Computed values

Formula & Space group & Case & Functional & Remark & Result & observed \\
\hline
WNbGeSi$_{3}$ & Amm2 & neutral Ge$_{\mathrm{W}}$, pure-element reservoirs, 36-atom supercell & DFT (PBE) & doubtful: it includes the strain energy of another functional's geometry & E$_{form}$ 4.07 eV & - \\
lanarkite (Pb$_{2}$SO$_{5}$) & - & - & DFT (PBE) & - & length of lattice vector a 14.00 Å; length of lattice vector b 5.802 Å; unit-cell parameter c 7.196 Å; volumetric mass density 6.583 g/cm3; mean nearest-neighbour (NN) spacing 1.810 Å; lattice angle β of the conventional cell 114.7 ° & a = 13.746, b = 5.696, c = 7.066 Å (on the paper's own axes), density = 6.92 g/cm³ (lanarkite, given as specific gravity) \\
MnP-type palladium monogermanide & - & neutral B$_{\mathrm{i}}$, cell size N$_{atoms}$ = 32 & DFT (r2SCAN) & - & largest host-atom relaxation distance 0.301 Å & - \\
Al$_{3}$Rh & P4/mmm & (110)-oriented surface, 6.0 Å slab & DFT (r2SCAN) & doubtful: it includes the strain energy of another functional's geometry & surface energy σ 1.65 J/m2 & - \\
ordered Ga$_{0.6}$Al$_{0.4}$P & Cm & (010)-oriented surface, 5.7 Å slab & DFT (PBE) & - & electron affinity (EA) 5.10 eV & - \\
WMoS2Se2 & Cm & sheet, 1 layer & r2SCAN+D3(BJ) & - & cleavage energy 0.43 J/m2 & - \\
AuCdSn2 & P-3m1 & (10-10) surface, 7.8 Å film & DFT (PBE) & - & electronic density of states near the Fermi level (within about 0.2 eV) 0.374 states/eV per atom & - \\
monoclinic aluminum niobate & - & (100)-oriented surface, 5.8 Å slab & hybrid DFT (HSE06) & - & calculated bandgap energy 5.18 eV & - \\
Sn$_{2}$AsPCl$_{2}$ & Pm & two-dimensional (2D) nanosheet, thickness of 3 layers & SCAN & doubtful & work function φ 4.14 eV & - \\
iron selenide & P4/nmm & two-dimensional (2D) nanosheet, thickness of 3 layers & DFT-LDA & doubtful & work function φ 4.60 eV & FeSe (P4/nmm): work function = 5.05 eV (on the (001) face, by laser photoemission, on a cleaved crystal) \\
WMoSi4 & Cmme & (110) surface, 3.9 Å film & DFT (PBE) & doubtful: it includes the strain energy of another functional's geometry & surface energy σ 2.49 J/m2 & - \\
ordered In$_{0.5}$Ga$_{0.5}$S$_{0.5}$Se$_{0.5}$ & R3m & two-dimensional (2D) nanosheet, 1 monolayer & PET-MAD-S 1.6+D3(BJ) (machine-learned potential) & - & E$_{f}$ -0.63 eV/atom & - \\
1T-titanium diselenide & - & - & PET-MAD-S 1.6 (machine-learned potential) & doubtful: it includes the strain energy of another functional's geometry & E$_{f}$ -1.29 eV/atom & - \\
ordered Sn$_{0.375}$Ge$_{0.625}$ & R3 & - & DFT (PBE) & - & electronic density of states near the Fermi level (within about 0.4 eV) 0.393 states/eV per atom & - \\
2H-tungsten ditelluride & P6$_{3}$/mmc & two-dimensional (2D) nanosheet, 1 monolayer & DFT (PBE) & - & electron affinity (EA) 2.88 eV & - \\
ordered Sn$_{0.5}$Ge$_{0.5}$STe$_{0.75}$Se$_{0.25}$ & - & two-dimensional (2D) nanosheet & PBE+D3(BJ) & doubtful & electronic density of states near the Fermi level (within about 0.4 eV) 0.239 states/eV per atom & - \\
(010) Zn3SSeTe surface & No. 8 & 8.2 Å thick layer & PBE+D3(BJ) & - & electron affinity (EA) 3.67 eV & - \\
cesium tin(IV) iodide & Fm-3m & neutral Sn$_{\mathrm{I}}$, cell size N$_{atoms}$ = 36 & DFT (r2SCAN) & - & average nearest-neighbor outward relaxation at the defect site 0.076 Å; largest host-atom relaxation distance 0.535 Å & - \\
ordered MoS$_{0.75}$Se$_{1.25}$ & P3m1 & Nb$_{\mathrm{Mo}}$ (site 2 of 4), 1 of 12 replaced & r2SCAN+D3(BJ) & - & substitutional energy -0.70 eV & - \\
Hf$_{2}$Si$_{2}$PI & P4mm & - & DFT (PBEsol) & - & length of lattice vector a 3.561 Å; unit-cell parameter c 8.854 Å & - \\
ordered Ga$_{0.75}$Al$_{0.25}$N & Pm & In$_{\mathrm{Ga}}$ (site 2 of 3), 1 of 12 replaced & PBE0@PBE & - & calculated width of the largest electronic gap close to E$_{F}$ 4.119 eV; calculated energy gap between occupied and unoccupied states 4.119 eV & Ga0.75Al0.25N (alloy): optical gap = 4.2 eV (film, nanostructure, 10 K, approximate absorption edge, waveguide layer in GaN quantum dot heterostructure, photoluminescence excitation) \\
ordered Ba$_{0.5}$Sr$_{0.5}$RuO$_{3}$ & Imm2 & - & revPBE & doubtful: it includes the strain energy of another functional's geometry & E$_{f}$ -1.73 eV/atom & - \\
rock-salt TiN & Fm-3m & (110) surface, 9.0 Å film & WC & - & electronic density of states near the Fermi level (within about 0.2 eV) 0.397 states/eV per atom & - \\
TiWO$_{4}$ & Cmmm & (010)-oriented surface, 6.9 Å slab & DFT (PBE) & - & mean nearest-neighbour (NN) spacing 1.938 Å; distance between the top and bottom atomic planes of the slab 6.553 Å; shortest interatomic distance 1.872 Å & - \\
ordered Sc$_{0.8}$In$_{0.2}$N & Immm & - & DFT (r2SCAN) & - & CBM effective mass 0.34 m_e & - \\
Ga2S2Se & Cc & (010) surface, 9.8 Å film & DFT (PBEsol) & - & surface energy σ 0.43 J/m2 & - \\
Ti$_{3}$WSi$_{3}$Ge & Pm & - & DFT (r2SCAN) & - & electronic density of states near the Fermi level (within about 0.4 eV) 0.510 states/eV per atom & - \\
ordered Sn$_{0.5}$Si$_{0.5}$O$_{2}$ & Cmmm & - & PBEsol+D3(BJ) & - & V/N 9.8 Å³/atom & - \\
SnCu$_{4}$Mg & F-43m & Ga$_{\mathrm{Sn}}$, 1 of 4 replaced & DFT (PBE) & doubtful & electronic density of states near the Fermi level (within about 0.4 eV) 0.257 states/eV per atom & - \\
L10 FeNi & - & (110)-oriented surface, 7.0 Å slab & DFT (PBEsol) & - & electronic density of states near the Fermi level (within about 0.2 eV) 1.060 states/eV per atom; degree of spin polarisation around E$_{F}$ -66.36 %; largest atomic spin magnetic moment 2.891 μ_B & - \\
SnCuP$_{2}$ & I-42d & - & PET-OMAD-S (machine-learned potential) & - & incompressibility 79 GPa & - \\
rock-salt ScN & Fm-3m & (110) surface, 9.5 Å film & DFT-LDA & - & calculated minimum direct band gap 0.677 eV & bulk ScN (rock-salt, Fm-3m): smallest direct gap = 2.1 eV \\